crystal & space group & case & method & remark & top optical phonon [cm-1] & measured \\
\hline
PbCd$_{3}$S$_{4}$ & Cm & - & HSE & without LO-TO splitting & 308 & - \\
Ba$_{4}$SeS$_{2}$Te & Pmmm & +1.5% uniaxial deformation along [001] & r²SCAN+D3(BJ)-ATM & without LO-TO splitting & 197 & - \\
WZnAl$_{2}$ & I$\bar{4}$m2 & - & PET-OMat-S (machine-learned potential) & without LO-TO splitting & 339 & - \\
BaScLiSSe$_{2}$ & Cmcm & (100) in-plane biaxial strain of -1% & r²SCAN & without LO-TO splitting & 441 & - \\
SrNiCu$_{2}$ & R3m & - & r²SCAN & without LO-TO splitting & 255 & - \\
Ti$_{4}$O & Pm$\bar{3}$m & - & MACE-MPA-0 (machine-learned potential) & without LO-TO splitting & 381 & - \\
Au$_{3}$Cu$_{2}$ & Immm & - & HSE & without LO-TO splitting & 182 & - \\
KYS$_{2}$ & R$\bar{3}$m & (11$\bar{2}$0) in-plane biaxial strain of +1% & WC & without LO-TO splitting & 270 & - \\
HfSb2 & I4/mcm & - & MACE-MPA-0 (machine-learned potential) & without LO-TO splitting & 175 & - \\
delafossite CuAlO2 & R-3m & +2% biaxial strain in the (10-10) plane & r²SCAN & without LO-TO splitting & 731 & unstrained CuAlO2 (delafossite 3R, R-3m): highest zone-centre phonon = 773 cm⁻¹ (powder, 300 K, Raman spectroscopy) \\
RuWCN & Pmn2$_{1}$ & - & GGA-PBEsol & without LO-TO splitting & 710 & - \\
MnGa$_{2}$Se$_{4}$ & I$\bar{4}$ & (001) in-plane biaxial strain of -3.6% & r²SCAN & without LO-TO splitting & 258 & unstrained MnGa2Se4 (I-4): highest zone-centre phonon = 255.3 cm⁻¹ (single crystal, 295 K, polarised Raman) \\
TiPtZnIn & F-43m & - & GGA-PBEsol & without LO-TO splitting & 184 & - \\
InAl$_{3}$P$_{2}$Sb$_{2}$ & P3m1 & - & r²SCAN & without LO-TO splitting & 429 & - \\
NiPt$_{3}$ & Pmmm & fixed NiCu$_{3}$ cell & r²SCAN & without LO-TO splitting & 362 & - \\
CuAgGa$_{2}$Br$_{8}$ & C2 & at 6 GPa & r²SCAN & without LO-TO splitting & 293 & - \\